r2SCAN meta-GGA predicts that ilmenite-type MgSnO3 (R-3) has a calculated minimum vertical band gap of 3.734 eV.
PBE+SOC predicts that rutile tin dioxide (at a pressure of 1.5 GPa) has a calculated minimum vertical band gap of 1.027 eV. In experiments on SnO2 (tetragonal, P42/mnm) at ambient pressure, the band gap is 3.6 eV.
r2SCAN meta-GGA predicts that low quartz (silica) (biaxial ε∥ = -2.4%, (0001) plane) has a calculated minimum vertical band gap of 6.855 eV. Measurements on unstrained SiO2 (P42/mnm) find an optical gap of 8.75 eV (single crystal, 290 K, optical absorption threshold).
GW (G₀W₀@LDA) gives rock-salt ZnO (Fm-3m) a calculated minimum vertical band gap of 3.784 eV. In the lab, ZnO (adamantine, P63mc) shows a band gap of 3.3 eV (300 K).
HSE06@PBE gives wurtzite aluminum nitride (No. 186) (biaxial ε∥ = -2%, (0001) plane) a calculated minimum vertical band gap of 5.938 eV. Experiment gives unstrained AlN (P63mc) a band gap of 6.02 eV.
PBE0@PBE gives rock-salt lithium iodide a calculated minimum vertical band gap of 5.970 eV. In experiments on it, the band gap is 6.1 eV (NaCl structure).
GW (G₀W₀@PBE) predicts that half-Heusler NiSiTi has a calculated minimum vertical band gap of 2.155 eV.
DFT (PBEsol) predicts that half-Heusler BiNiY (No. 216) (remark: doubtful) has a calculated minimum vertical band gap of 0.753 eV.